formula	space group	system	functional	ρ(300 K) [μΩ-cm]	measured
Y3SbTe2	P-3m1	on the lattice of In3SbTe2	PBEsol	32.0	-
MgYNi2P2	P-3m1	-	PBEsol	18.9	-
SrMgCu2	R3m	on the lattice of SrMgZn2	PBEsol	12.4	-
211 MAX phase V2AlC	-	-1.5% biaxial strain in the (10-10) plane	PBEsol	15.0	unstrained V2AlC (P63/mmc): resistivity 26 μΩ cm (295 K)